Relaxed structures from a DFT study of interstitial Ru in MgAl2O4 (Fd-3m)

They can include metastable forms and reference structures, such as a clean host or a free molecule. Learned potentials proposed many of the starting structures, and made any amorphous part.

A periodic cell (Al52Mg26O104Ru, charge +4, atomic moments summing to 1.9 μB), relaxed in r2SCAN with forces of up to 0.15 eV/Å left:
183
Lattice="12.1271 4.0424 0 4.0424 0 12.1271 0 -12.1271 4.0424" pbc="T T T"
Al 6.068 2.023 0.001
Mg 9.091 1.045 1.023
O 10.031 -2.166 1.898
O 1.915 -2.106 1.91
O 4.139 0.114 1.919
O 12.244 0.125 1.912
Al 2.025 -4.035 2.024
Al 6.083 -0.004 2.03
Al 12.146 2.014 2.004
O 3.927 -4.151 2.148
Al 8.099 -2.007 2.051
O 6.196 -1.916 2.145
O 8.001 -0.109 2.142
O 10.253 2.17 2.123
Mg 7.053 -5.041 3.048
Mg 3.042 -1.023 3.048
Mg 11.115 -0.994 3.013
O 6.149 -8.197 3.94
O 3.919 -5.96 3.941
O 2.116 -4.151 3.935
O 10.242 -4.162 3.928
O 7.997 -1.915 3.946
O 6.187 -0.108 3.934
O 12.041 2.146 3.907
Al 8.054 -8.085 4.042
Al 10.034 -6.08 4.019
Al 2.031 -6.039 4.022
Al 12.122 -4.02 3.953
Al 10.103 2.024 4.038
O 9.977 -7.977 4.144
O 8.165 -6.171 4.145
O 12.03 -5.948 4.087
Al 4.036 -4.037 4.056
O 12.217 -2.154 4.147
Al 6.071 -2.021 4.057
Al 8.097 0.001 4.051
O 10.02 0.125 4.149
O 4.137 -10.222 4.168
O 1.877 -7.986 4.153
O 5.944 -3.929 4.165
O 4.151 -2.124 4.167
O 1.887 0.143 4.165
O 8.208 1.919 4.151
Mg 1.195 -11.254 4.916
Mg 5.078 1.01 5.045
Mg 5.057 -7.061 5.052
Mg 9.107 -3.053 5.07
Mg 13.154 1.026 5.055
O 1.889 -6.177 5.94
O 9.933 -6.189 5.93
O 10.02 1.928 5.946
O 5.943 -10.212 5.969
Al 4.065 -10.126 6.045
Al 2.073 -8.042 5.994
O 8.165 -7.98 5.957
O 4.131 -3.933 5.964
O 5.946 -2.134 5.965
Al 12.115 -1.928 5.994
Al 10.107 0.035 6.05
O 8.21 0.127 5.962
Al 10.038 -8.098 6.052
Al 8.066 -6.06 6.069
Al 6.037 -4.045 6.066
O 12.224 -3.934 6.056
Al 4.042 -2.02 6.064
Al 2.044 -0.005 6.091
O 2.02 -9.973 6.184
O 3.898 -8.189 6.205
O 12.031 -8.008 6.193
O 6.162 -5.962 6.191
O 7.965 -4.152 6.188
O 2.122 -1.879 6.175
O 10.216 -1.882 6.164
O 3.929 -0.072 6.175
O 12.035 -0.092 6.195
Mg 11.738 -5.868 6.259
Mg 7.077 -9.104 7.085
Mg 3.009 -5.054 7.091
Mg 7.088 -1.02 7.052
O 11.99 -2.011 7.919
O 3.901 -9.959 7.972
O 1.935 -8.181 7.991
O 10.238 -8.183 7.977
O 7.967 -5.944 7.989
O 6.147 -4.159 7.985
O 3.924 -1.895 7.971
O 10.252 -0.093 7.978
Al 2.072 -10.159 8.09
Al 12.115 -8.153 8.104
Al 4.129 -8.068 8.076
Al 6.06 -6.056 8.087
Al 8.018 -4.061 8.061
Ru 12.036 -3.976 8.073
Al 10.043 -1.921 8.072
Al 4.079 -0.031 8.109
Al 12.15 0.069 8.104
Al 14.148 2.044 8.094
O 5.952 -7.988 8.229
O 4.138 -6.192 8.2
O 12.226 -6.029 8.193
O 10.135 -3.916 8.204
O 8.218 -2.173 8.167
O 5.994 0.084 8.204
O 14.028 0.129 8.191
O 12.24 1.946 8.195
Mg 9.11 -7.053 9.087
Mg 5.044 -3.01 9.085
Mg 9.113 1.035 9.096
Mg 13.954 -3.633 9.923
O 3.968 -7.978 9.98
O 12.242 -7.939 9.981
O 5.924 -6.199 10.007
O 14.029 -6.06 9.992
O 8.213 -3.962 9.954
O 10.01 -2.15 9.976
O 4.193 0.08 10.044
O 12.23 0.127 9.986
O 14.031 1.929 9.993
Al 8.098 -10.09 10.101
Al 6.096 -8.086 10.131
Al 4.06 -5.985 10.124
O 12.039 -4.153 10.102
Al 8.097 -2.031 10.1
Al 6.121 -0.041 10.083
Al 14.141 0.032 10.108
Al 12.121 2.044 10.118
O 6.162 -9.98 10.222
O 7.986 -8.178 10.218
Al 12.099 -6.112 10.179
O 10.231 -5.927 10.233
O 3.944 -4.112 10.226
Al 10.038 -4.034 10.187
O 6.217 -1.949 10.192
O 8.033 -0.14 10.187
O 10.212 2.144 10.223
O 14.279 -1.833 10.251
Mg 11.11 -9.082 11.126
Mg 7.06 -5.056 11.11
Mg 11.142 -1.019 11.109
Mg 15.148 3.018 11.126
Mg 3.172 -9.269 11.252
O 7.99 -9.983 12.013
O 6.16 -8.204 12.015
O 14.268 -8.149 12.018
O 3.942 -5.93 12.03
O 12.038 -5.912 12.023
O 10.253 -4.128 12.024
O 8.024 -1.955 11.997
O 6.278 -0.191 11.955
O 14.269 -0.062 12.04
O 12.008 2.142 12.025
Al 8.095 -8.069 12.127
Al 4.054 -4.012 12.134
O 14.038 -3.937 12.083
Al 6.106 -2.058 12.11
Al 8.146 -0.036 12.105
Al 6.115 -10.129 12.152
O 10.008 -7.951 12.236
O 8.196 -6.151 12.231
Al 10.091 -6.065 12.157
Al 12.116 -4.024 12.226
O 5.964 -3.93 12.241
O 4.18 -2.096 12.249
Al 14.167 -1.936 12.161
O 10.016 0.106 12.248
O 4.238 -10.289 12.318
O 12.254 -2.144 12.255
Mg 5.069 -7.059 13.13
Mg 13.132 -7.079 13.169
Mg 9.101 -3.032 13.178
O 8.193 -7.958 14.027
O 9.994 -6.153 14.038
O 5.989 -10.246 14.088
O 12.283 -3.952 14.057
Al 4.09 -10.162 14.184
O 3.953 -8.237 14.237
Al 10.099 -8.076 14.157
Al 8.081 -6.054 14.151
Al 14.17 -4.052 14.155
O 12.002 -8.178 14.267
O 6.166 -5.952 14.266
O 14.302 -5.962 14.265
Mg 7.105 -9.082 15.149

A periodic cell (Al52Mg26O104Ru), relaxed in r2SCAN with forces of up to 0.24 eV/Å left:
183
Lattice="12.1271 4.0424 0 4.0424 0 12.1271 0 -12.1271 4.0424" pbc="T T T"
Mg 9.113 1.029 0.933
O 10.005 -2.191 1.937
O 1.922 -2.141 1.94
O 4.136 0.117 1.914
Al 2.036 -4.05 2.038
Al 8.104 -2.02 2.003
Al 6.069 0.011 2.01
O 12.26 0.085 1.95
Al 12.131 2.001 2.039
O 3.938 -4.164 2.139
O 6.19 -1.912 2.102
O 7.992 -0.1 2.099
O 10.207 2.128 2.12
Mg 7.069 -5.072 3.024
Mg 3.041 -1.009 3.028
Mg 11.102 -1.027 3.026
O 6.123 -8.159 3.934
O 3.925 -5.95 3.939
O 12.002 -5.986 3.936
O 2.147 -4.147 3.939
O 8.008 -1.911 3.886
O 6.191 -0.113 3.898
O 12.006 2.138 3.927
O 10.216 -4.163 3.953
Al 4.056 -4.048 4.042
Al 6.102 -2.039 3.987
Al 8.092 -0.007 4.024
Al 10.092 2.01 4.028
Al 5.999 -10.081 4.078
Al 8.034 -8.071 4.081
Al 10.087 -6.059 4.074
Al 2.022 -6.046 4.053
O 5.953 -3.961 4.116
Al 12.123 -4.04 4.053
O 4.179 -2.131 4.118
O 1.895 0.169 4.065
O 8.187 1.902 4.147
O 4.115 -10.211 4.164
O 1.903 -7.952 4.159
O 9.944 -7.935 4.211
O 8.179 -6.165 4.162
O 12.237 -2.114 4.168
O 10.006 0.106 4.159
Mg 13.131 1.006 5.01
Mg 5.095 1.055 4.982
Mg 1.017 -11.114 5.065
Mg 5.034 -7.048 5.068
Mg 9.098 -3.008 5.051
O 6.066 -2.153 5.819
O 4.164 -3.911 5.948
O 9.979 1.902 5.942
O 5.904 -10.207 5.979
O 8.173 -7.956 5.982
O 9.99 -6.164 5.974
O 1.921 -6.125 5.973
Al 6.092 -4.042 6.03
O 12.24 -3.905 5.956
Al 4.142 -2.002 6
O 2.137 -1.819 6.047
O 8.184 0.095 5.954
Al 4.019 -10.096 6.069
Al 10.078 -8.077 6.088
Al 2.027 -8.039 6.058
Al 8.085 -6.058 6.068
Al 12.139 -1.993 6.078
O 3.949 -0.053 6.08
Al 10.097 0.004 6.075
Al 8.072 2.003 6.065
O 2.112 -9.953 6.15
O 3.924 -8.176 6.172
O 11.997 -8.198 6.155
O 6.182 -5.954 6.164
O 8.006 -4.159 6.16
O 10.232 -1.896 6.18
O 12.047 -0.069 6.216
Mg 7.07 -9.109 7.063
Mg 3.035 -4.975 7.141
Mg 11.103 -5.023 7.057
Mg 7.013 -1.04 7.083
Al 13.746 2.456 7.736
O 4.558 -1.828 7.755
O 2.119 -8.147 7.95
O 6.23 -4.202 7.934
Al 1.983 -10.034 8.024
O 3.906 -9.971 7.96
O 10.198 -8.205 7.976
O 7.992 -5.962 7.967
O 12.03 -1.889 7.99
O 10.209 -0.105 7.98
Al 4.113 0.006 7.979
Al 4.038 -8.067 8.079
Al 12.102 -8.069 8.05
Al 6.078 -6.085 8.073
Al 8.109 -4.051 8.071
Al 10.102 -2.008 8.093
Al 12.119 0.012 8.137
O 5.955 -7.986 8.186
O 4.16 -6.164 8.204
O 12.199 -6.158 8.163
O 10.002 -3.918 8.197
O 8.191 -2.132 8.197
O 6.027 0.194 8.21
O 12.112 1.967 8.21
O 14.072 0.165 8.371
Mg 9.081 -7.077 9.089
Mg 5.255 -3.156 9.141
Mg 13.133 -3.028 9.111
Mg 9.088 1.007 9.108
Ru 3.124 -2.114 9.194
Al 2.073 -11.978 9.94
O 12.223 -7.964 9.945
O 14.014 -6.078 9.893
O 4.099 -0.06 9.928
O 4.156 -7.992 9.993
O 5.985 -6.198 9.992
O 8.186 -3.942 9.995
O 9.988 -2.138 10.004
O 12.152 0.082 10.018
Al 6.07 -8.094 10.101
Al 4.064 -6.096 10.133
Al 12.105 -6.047 10.085
Al 10.094 -4.046 10.107
Al 8.099 -2.023 10.122
Al 6.067 -0.037 10.101
O 6.176 -9.992 10.215
O 7.983 -8.203 10.219
O 10.198 -5.959 10.211
O 11.997 -4.148 10.213
O 6.222 -1.931 10.25
O 7.977 -0.11 10.236
Al 12.073 2.003 10.235
O 10.181 2.139 10.247
O 4.017 -4.245 10.311
O 14.261 -1.952 10.261
Al 14.076 -0.073 10.271
O 13.829 1.756 10.673
Mg 3.03 -9.122 11.109
Mg 11.007 -9.031 11.059
Mg 7.079 -5.071 11.129
Mg 11.076 -1.042 11.166
Mg 15.144 3.057 11.359
O 14.149 -7.903 11.774
O 7.991 -9.982 12.027
O 6.176 -8.207 12.028
O 11.99 -5.953 12.006
O 10.198 -4.153 12.016
O 7.987 -1.911 12.042
O 6.15 -0.127 12.022
Al 6.083 -10.094 12.145
Al 8.079 -8.084 12.133
Al 10.09 -6.057 12.129
O 3.961 -6.039 12.053
Al 12.114 -4.058 12.128
O 14.29 -0.253 12.137
Al 8.069 -0.002 12.141
O 11.878 2.164 12.136
O 4.159 -10.23 12.249
O 8.187 -6.18 12.248
Al 4.072 -4.107 12.175
O 12.246 -2.163 12.239
Al 14.185 -2.103 12.172
Al 6.076 -2.042 12.153
O 9.97 0.12 12.248
O 9.978 -7.96 12.251
O 5.985 -3.954 12.271
O 14.032 -3.989 12.253
O 4.184 -2.175 12.294
Mg 5.074 -7.111 13.18
Mg 13.104 -7.046 13.161
Mg 9.09 -3.044 13.152
O 8.172 -7.981 14.044
O 9.986 -6.179 14.036
O 12.23 -3.958 14.035
O 5.899 -10.249 14.087
Al 4.016 -10.121 14.149
Al 10.085 -8.083 14.162
Al 8.078 -6.071 14.161
Al 14.136 -4.071 14.169
O 3.925 -8.219 14.279
O 12.007 -8.207 14.289
O 6.175 -5.959 14.276
O 14.253 -5.978 14.283
Mg 7.045 -9.097 15.169

A periodic cell (Al52Mg26O104Ru, charge -2), relaxed in r2SCAN:
183
Lattice="12.1271 4.0424 0 4.0424 0 12.1271 0 -12.1271 4.0424" pbc="T T T"
Mg 9.144 1.016 0.983
O 1.87 -2.055 1.833
O 12.177 0.117 1.785
O 4.204 0.2 1.812
Al 1.971 -4.187 1.897
O 10.027 -2.143 1.917
Al 8.107 -2.02 2.028
Al 6.118 0.032 2.008
Al 12.137 2.015 2.003
O 6.204 -1.886 2.128
O 8.052 -0.124 2.072
O 10.244 2.128 2.123
Mg 2.933 -0.656 2.886
Mg 7.119 -5.109 3.005
Mg 11.206 -1.006 3.022
O 1.664 -4.344 3.733
Ru 3.1 -2.791 3.803
O 6.18 -8.183 3.939
O 3.916 -6.072 3.856
O 12.002 -5.977 3.92
O 10.194 -4.192 3.944
O 7.992 -1.906 3.927
O 6.378 0.04 3.867
O 12.015 2.144 3.935
Al 6.068 -10.087 4.037
Al 1.945 -6.125 3.978
Al 10.1 -6.091 4.039
Al 6.026 -1.958 4.033
Al 8.173 -0.001 4.004
Al 10.148 2.015 4.05
O 4.166 -10.176 4.113
Al 8.089 -8.101 4.059
O 10.008 -7.991 4.147
Al 12.098 -4.088 4.056
O 10.054 0.089 4.147
O 8.279 1.908 4.142
O 1.884 -8.03 4.155
O 8.217 -6.207 4.164
O 6.139 -4.004 4.231
O 12.155 -2.242 4.165
O 4.381 -1.171 4.153
Al 4.369 -4.399 4.406
Mg 0.994 -11.112 5.028
Mg 9.086 -3.044 5.046
Mg 4.98 0.811 4.96
Mg 5.084 -7.072 5.123
Mg 13.157 1.017 5.093
O 5.981 -10.172 5.926
O 1.887 -6.203 5.926
Al 3.883 -1.891 5.889
O 8.229 0.064 5.943
Al 4.065 -10.07 6.033
O 8.254 -8.03 5.964
O 10.027 -6.199 5.956
O 12.23 -3.978 5.974
O 5.904 -2.189 5.961
O 10.021 1.877 5.963
Al 8.078 1.953 6.037
Al 2.009 -8.102 6.056
Al 10.134 -8.11 6.063
Al 8.158 -6.12 6.113
O 4.472 -4.574 6.145
Al 12.114 -2.053 6.059
Al 10.125 -0.026 6.065
O 2.132 -10.02 6.17
O 3.924 -8.196 6.184
O 12.027 -8.179 6.178
O 6.354 -6.113 6.244
O 8.06 -4.182 6.245
Al 6.194 -4.082 6.169
O 10.211 -1.944 6.187
O 12.016 -0.142 6.187
O 3.81 -0.01 6.286
O 13.992 2.283 6.329
Mg 7.112 -9.126 7.098
Mg 3 -5.147 7.133
Mg 11.082 -5.047 7.093
Mg 7.061 -1.042 7.054
O 3.873 -1.935 7.926
O 3.918 -10.02 7.966
O 2.127 -8.2 7.973
O 10.227 -8.193 7.978
O 8.054 -5.985 8.042
O 12.017 -1.94 7.977
O 10.217 -0.137 7.982
Al 1.989 -10.078 8.106
Al 4.054 -8.127 8.109
Al 12.107 -8.066 8.103
Al 6.11 -6.115 8.118
O 6.258 -4.199 8.052
Al 10.103 -2.031 8.098
Al 3.996 -0.014 8.11
Al 12.119 -0.025 8.091
Al 14.106 2.037 8.119
O 1.834 -11.931 8.239
O 5.967 -8.03 8.215
O 4.167 -6.249 8.245
O 12.202 -6.128 8.21
Al 8.13 -4.08 8.155
O 10.012 -3.927 8.248
O 8.194 -2.144 8.207
O 5.931 0.073 8.183
O 14.016 0.087 8.187
O 12.186 1.875 8.257
Mg 5.038 -3.041 9.039
Mg 13.122 -3.058 9.104
Mg 9.114 0.999 9.089
Mg 9.127 -7.119 9.159
O 4.157 -8.028 10.017
O 12.158 -7.9 10.02
O 5.981 -6.224 10.027
O 13.979 -6.122 10.027
O 8.204 -3.925 10.047
O 9.989 -2.117 10.01
O 4.153 0.099 10.001
O 12.23 0.071 10.005
O 14.02 1.88 10.007
Al 6.067 -8.162 10.1
Al 4.06 -6.104 10.108
Al 12.087 -6.022 10.115
Al 8.076 -2.019 10.114
Al 6.063 -0.003 10.088
Al 14.133 -0.039 10.079
Al 12.113 1.994 10.123
O 6.152 -10.094 10.174
O 7.982 -8.288 10.187
Al 14.054 -8.021 10.188
O 10.204 -5.927 10.24
O 3.911 -4.177 10.159
O 11.998 -4.127 10.249
Al 10.095 -4.017 10.169
O 6.16 -1.906 10.185
O 14.256 -1.948 10.204
O 7.976 -0.104 10.195
O 10.216 2.118 10.228
Mg 3.03 -9.127 11.134
Mg 11.155 -9.136 11.114
Mg 11.121 -1.031 11.141
Mg 15.133 3.035 11.08
Mg 7.1 -5.066 11.182
O 7.974 -10.065 11.993
O 6.177 -8.276 11.987
O 3.92 -5.975 11.988
O 11.993 -5.936 12.04
O 7.966 -1.884 12.005
O 6.177 -0.084 11.993
O 14.243 -0.131 11.969
O 12.028 2.124 12.017
Al 6.05 -10.164 12.085
Al 8.109 -8.173 12.084
O 14.217 -8.152 12.136
O 8.216 -6.328 12.131
Al 10.089 -6.078 12.131
O 10.2 -4.131 12.065
Al 4.004 -4.02 12.054
O 5.859 -3.922 12.129
Al 6.042 -2.014 12.092
Al 14.152 -2.039 12.124
Al 8.104 0.025 12.086
O 10.032 -8.026 12.232
Al 12.108 -4.038 12.152
O 14.04 -3.948 12.247
O 4.121 -2.101 12.186
O 12.252 -2.146 12.245
O 10.023 0.135 12.215
O 4.147 -10.218 12.263
Mg 5.002 -7.178 13.057
Mg 13.083 -7.048 13.179
Mg 9.005 -3.015 13.239
O 7.82 -4.388 13.762
O 5.952 -10.232 14.02
O 8.209 -8.039 13.99
O 9.986 -6.204 14.024
O 12.249 -3.938 14.049
Al 4.036 -10.123 14.14
Al 10.108 -8.105 14.143
Al 8.034 -6.141 14.052
O 6.118 -6.133 14.194
Al 14.15 -4.049 14.157
O 3.916 -8.231 14.261
O 12.012 -8.208 14.281
O 14.244 -5.963 14.267
Mg 7.062 -9.093 15.128

A periodic cell (Al52Mg26O104Ru, charge -1, atomic moments summing to 0.9 μB), relaxed in r2SCAN with forces of up to 0.11 eV/Å left:
183
Lattice="12.1271 4.0424 0 4.0424 0 12.1271 0 -12.1271 4.0424" pbc="T T T"
Mg 9.093 1.026 1.011
O 1.885 -2.107 1.929
O 10.004 -2.109 1.94
O 4.174 0.103 1.883
O 12.22 0.137 1.935
Al 2.016 -4.019 2.022
Al 8.087 -2.016 2.001
Al 6.076 -0.013 1.979
Al 12.114 2.05 2.032
O 3.938 -4.134 2.105
O 6.172 -1.916 2.105
O 7.973 -0.104 2.113
O 10.202 2.19 2.102
Mg 7.069 -5.051 3.012
Mg 3.051 -1.005 3.002
Mg 11.118 -0.996 3.067
O 6.171 -8.211 3.933
O 12.018 -5.951 3.923
O 3.948 -5.942 3.884
O 2.139 -4.139 3.907
O 10.227 -4.146 3.928
O 7.956 -1.896 3.905
O 6.166 -0.11 3.909
O 11.997 2.169 3.927
Al 8.082 -8.078 4.036
Al 2.038 -6.071 4.005
Al 10.108 -6.042 4.047
Al 4.04 -4.04 4.023
Al 12.15 -4.037 4.034
Al 6.055 -2.021 4.01
Al 8.07 0.029 4.01
Al 10.07 2.113 3.985
O 4.178 -10.238 4.122
O 1.934 -7.996 4.097
O 9.996 -7.943 4.145
O 8.188 -6.157 4.143
O 5.952 -3.93 4.135
O 4.15 -2.13 4.131
O 12.265 -2.128 4.14
O 1.929 0.092 4.127
O 9.982 0.227 4.059
O 8.158 1.955 4.125
Mg 1.005 -11.096 5.049
Mg 5.034 -7.071 5.011
Mg 9.054 -3.054 4.992
Mg 5.062 1.017 5.031
Mg 13.167 1.054 5.013
O 2.008 -6.209 5.842
O 5.975 -10.235 5.924
O 8.19 -7.96 5.931
O 12.282 -3.952 5.897
O 4.122 -3.939 5.94
O 5.941 -2.142 5.92
O 10.124 -1.707 5.882
O 8.179 0.162 5.92
Al 10.172 0.162 5.911
O 9.984 2.01 5.883
Al 4.065 -10.123 6.035
Al 2.057 -8.1 6.014
Al 10.111 -8.03 6.048
O 9.99 -6.135 5.953
Al 6.031 -4.053 6.046
Al 2.05 -0.001 6.04
O 2.163 -10.017 6.139
O 3.971 -8.224 6.133
Al 8.063 -6.061 6.055
O 6.135 -5.95 6.13
Al 4.042 -2.027 6.05
Al 12.188 -2.033 6.096
O 12.045 -0.065 6.131
O 12.014 -8.166 6.166
O 7.959 -4.151 6.186
O 2.152 -1.892 6.163
O 3.966 -0.111 6.158
Mg 7.05 -9.066 7.038
Mg 6.974 -0.953 7.003
Mg 2.938 -5.072 7.089
Mg 11.122 -4.99 7.127
Al 9.716 -1.667 7.637
O 10.18 0.073 7.826
O 3.963 -10.027 7.936
O 2.202 -8.253 7.92
O 7.845 -6.035 7.944
O 6.11 -4.171 7.948
O 12.732 -1.744 7.883
O 10.208 -8.133 7.951
O 3.975 -1.867 7.963
Al 2.044 -10.132 8.057
Al 4.054 -8.117 8.055
Al 12.134 -8.057 8.078
Al 5.995 -6.084 8.051
Al 7.99 -4.122 8.119
Al 4.059 0.022 8.072
Al 12.22 0.015 8.066
Al 14.188 2.069 8.097
O 5.917 -7.992 8.185
O 4.109 -6.186 8.193
O 12.268 -6.185 8.198
O 8.062 -2.126 8.166
O 5.955 0.144 8.189
O 14.164 0.245 8.227
O 12.272 1.94 8.186
O 9.743 -4.445 8.427
Ru 11.183 -2.891 8.639
Mg 9.104 -6.987 9.075
Mg 5.046 -3.022 9.088
Mg 9.075 1.053 9.092
Mg 13.46 -3.108 9.191
O 4.113 -7.974 9.991
O 12.267 -7.979 9.993
O 5.918 -6.189 9.986
O 14.11 -6.218 9.974
O 7.964 -3.976 10.047
O 4.153 0.13 9.987
O 12.262 0.139 9.975
O 14.052 1.966 10.027
Al 8.067 -10.059 10.076
Al 6.043 -8.077 10.096
Al 12.179 -6.072 10.133
Al 4.058 -6.041 10.131
Al 6.058 0.016 10.103
Al 14.18 0.045 10.118
Al 12.144 2.028 10.101
O 6.157 -9.975 10.208
O 7.964 -8.158 10.197
O 3.966 -4.121 10.249
Al 8.009 -2.058 10.157
O 6.127 -1.882 10.225
O 7.976 -0.127 10.195
O 10.227 2.12 10.212
O 10.248 -6.037 10.336
O 12.293 -4.257 10.326
Al 9.833 -4.197 10.268
O 14.332 -1.855 10.288
O 9.783 -2.336 10.372
Mg 11.137 -1.114 11.002
Mg 3.016 -9.105 11.13
Mg 11.131 -9.082 11.11
Mg 15.175 3.069 11.136
Mg 6.963 -5.119 11.197
O 7.963 -9.972 11.995
O 6.162 -8.173 12.01
O 14.291 -8.176 12.008
O 6.16 -0.074 12.003
O 14.275 -0.08 12.04
O 12.027 2.138 12.012
Al 6.059 -10.081 12.122
Al 8.084 -8.076 12.117
O 12.065 -6.009 12.083
O 3.967 -5.928 12.057
O 10.239 -4.253 12.092
Al 12.179 -4.072 12.139
Al 6.026 -1.99 12.148
O 7.882 -1.894 12.074
Al 8.094 -0.012 12.109
Al 10.129 1.991 12.11
O 4.158 -10.199 12.238
O 8.204 -6.185 12.243
Al 10.172 -6.133 12.192
Al 4.038 -4.022 12.156
O 12.262 -2.141 12.243
Al 14.167 -1.999 12.165
O 10.021 0.078 12.193
O 9.996 -8.017 12.267
O 5.925 -3.906 12.267
O 14.106 -3.913 12.291
O 4.138 -2.105 12.258
Mg 9.105 -3.016 13.078
Mg 5.048 -7.083 13.159
Mg 13.18 -7.105 13.175
O 5.96 -10.205 14.026
O 8.189 -7.986 14.033
O 9.999 -6.212 14.065
Al 8.09 -6.056 14.132
O 12.257 -3.929 14.051
Al 4.045 -10.097 14.151
Al 10.099 -8.11 14.167
O 6.178 -5.94 14.23
Al 14.166 -4.03 14.161
O 3.944 -8.194 14.269
O 12.017 -8.197 14.264
O 14.269 -5.945 14.265
Mg 7.093 -9.118 15.148

A periodic cell (Al52Mg26O104Ru, charge +3, atomic moments summing to 1 μB), relaxed in r2SCAN with forces of up to 0.13 eV/Å left:
183
Lattice="12.1271 4.0424 0 4.0424 0 12.1271 0 -12.1271 4.0424" pbc="T T T"
Mg 9.09 1.042 1.024
O 10.027 -2.162 1.9
O 1.913 -2.1 1.913
O 4.142 0.112 1.917
O 12.242 0.132 1.916
Al 2.025 -4.03 2.027
Al 8.097 -2.011 2.045
Al 6.081 -0.004 2.028
Al 12.144 2.025 2.012
O 3.927 -4.146 2.146
O 6.192 -1.915 2.144
O 7.999 -0.109 2.142
O 10.248 2.169 2.126
Mg 7.054 -5.04 3.038
Mg 11.113 -0.99 3.015
Mg 3.041 -1.017 3.05
O 6.15 -8.202 3.935
O 3.922 -5.953 3.936
O 10.231 -4.162 3.923
O 2.121 -4.143 3.934
O 7.995 -1.915 3.944
O 6.186 -0.108 3.934
O 12.038 2.156 3.913
Al 8.053 -8.089 4.038
Al 10.036 -6.079 4.017
Al 2.029 -6.037 4.022
Al 12.12 -4.011 3.982
Al 8.096 0.002 4.05
Al 10.103 2.028 4.044
O 1.89 -7.978 4.14
O 9.975 -7.981 4.141
O 8.162 -6.176 4.138
O 12.02 -5.95 4.079
Al 4.039 -4.035 4.055
O 12.223 -2.137 4.135
Al 6.072 -2.021 4.056
O 10.015 0.129 4.148
O 4.14 -10.226 4.163
O 5.947 -3.928 4.164
O 4.153 -2.121 4.167
O 1.893 0.144 4.17
O 8.202 1.922 4.151
Mg 1.171 -11.246 4.924
Mg 5.056 -7.062 5.045
Mg 5.074 1.008 5.044
Mg 9.108 -3.054 5.072
Mg 13.149 1.026 5.055
O 1.902 -6.168 5.93
O 9.931 -6.194 5.925
O 5.946 -10.215 5.964
Al 4.061 -10.123 6.043
Al 2.067 -8.041 5.995
O 8.163 -7.985 5.953
O 4.137 -3.93 5.965
O 12.242 -3.916 5.995
O 5.948 -2.131 5.964
Al 12.115 -1.947 6
O 8.205 0.127 5.96
O 10.013 1.927 5.951
Al 10.04 -8.096 6.053
Al 8.063 -6.063 6.066
Al 6.046 -4.044 6.071
Al 4.044 -2.02 6.066
Al 2.041 0 6.092
Al 10.107 0.025 6.056
O 2.025 -9.983 6.177
O 3.909 -8.197 6.183
O 12.022 -8.014 6.195
O 6.159 -5.963 6.185
O 7.965 -4.159 6.18
O 2.125 -1.882 6.175
O 10.213 -1.886 6.161
O 3.929 -0.075 6.178
O 12.03 -0.095 6.184
Mg 11.72 -5.814 6.294
Mg 7.066 -9.1 7.086
Mg 3.012 -5.055 7.088
Mg 7.09 -1.021 7.058
O 12.004 -1.983 7.917
O 3.91 -9.972 7.965
O 2.021 -8.182 7.964
O 10.232 -8.181 7.98
O 7.964 -5.957 7.983
O 6.164 -4.16 7.983
O 3.926 -1.9 7.974
O 10.245 -0.106 7.977
Al 2.073 -10.149 8.087
Al 4.094 -8.065 8.067
Al 12.115 -8.128 8.112
Al 6.06 -6.055 8.086
Al 8.067 -4.065 8.065
Ru 12.067 -3.973 8.086
Al 10.055 -1.959 8.079
Al 4.072 -0.03 8.111
Al 12.148 0.029 8.101
Al 14.144 2.035 8.091
O 5.936 -7.987 8.226
O 4.141 -6.183 8.201
O 12.233 -6.053 8.21
O 10.08 -3.922 8.24
O 8.211 -2.164 8.174
O 5.987 0.086 8.204
O 14.033 0.124 8.194
O 12.239 1.929 8.194
Mg 9.105 -7.053 9.093
Mg 5.055 -3.019 9.082
Mg 9.112 1.021 9.091
Mg 13.905 -3.629 9.883
O 3.981 -7.972 9.985
O 12.246 -7.941 9.994
O 5.926 -6.197 10.009
O 14.033 -6.058 9.997
O 8.198 -3.956 9.973
O 9.997 -2.134 9.994
O 4.185 0.084 10.043
O 12.235 0.122 9.99
O 14.031 1.925 9.992
Al 8.093 -10.092 10.103
Al 6.079 -8.088 10.125
Al 4.061 -5.992 10.125
Al 8.095 -2.033 10.1
Al 6.113 -0.037 10.086
Al 14.143 0.026 10.108
Al 12.119 2.034 10.11
O 6.157 -9.983 10.223
O 7.976 -8.182 10.218
Al 12.093 -6.1 10.18
O 10.221 -5.944 10.243
O 12.01 -4.153 10.175
O 3.945 -4.113 10.228
Al 10.047 -4.032 10.165
O 6.206 -1.942 10.198
O 8.019 -0.134 10.191
O 10.209 2.136 10.219
O 14.283 -1.84 10.254
Mg 11.112 -9.086 11.13
Mg 7.059 -5.054 11.115
Mg 11.141 -1.021 11.107
Mg 15.146 3.016 11.123
Mg 3.166 -9.247 11.25
O 7.984 -9.988 12.015
O 6.153 -8.205 12.017
O 14.266 -8.157 12.021
O 3.945 -5.929 12.036
O 12.028 -5.926 12.035
O 10.23 -4.138 12.032
O 8.011 -1.945 12.005
O 6.265 -0.181 11.961
O 14.269 -0.065 12.042
O 12.008 2.136 12.021
Al 8.088 -8.073 12.127
Al 4.052 -4.012 12.137
O 14.04 -3.93 12.095
Al 6.1 -2.051 12.112
Al 8.139 -0.033 12.106
Al 10.11 2.018 12.125
Al 6.106 -10.128 12.151
O 10 -7.959 12.238
O 8.187 -6.16 12.236
Al 10.086 -6.064 12.154
Al 12.103 -4.025 12.195
O 5.96 -3.926 12.245
Al 14.166 -1.944 12.161
O 10.014 0.104 12.246
O 4.227 -10.284 12.315
O 4.175 -2.094 12.253
O 12.252 -2.136 12.257
Mg 5.066 -7.06 13.141
Mg 13.129 -7.082 13.167
Mg 9.098 -3.029 13.171
O 8.189 -7.962 14.029
O 9.989 -6.161 14.041
O 12.276 -3.949 14.045
O 5.982 -10.243 14.085
Al 4.083 -10.153 14.188
O 3.948 -8.233 14.247
Al 10.096 -8.082 14.153
Al 8.079 -6.054 14.151
Al 14.165 -4.051 14.15
O 12 -8.187 14.263
O 14.296 -5.964 14.262
O 6.168 -5.944 14.263
Mg 7.102 -9.086 15.151
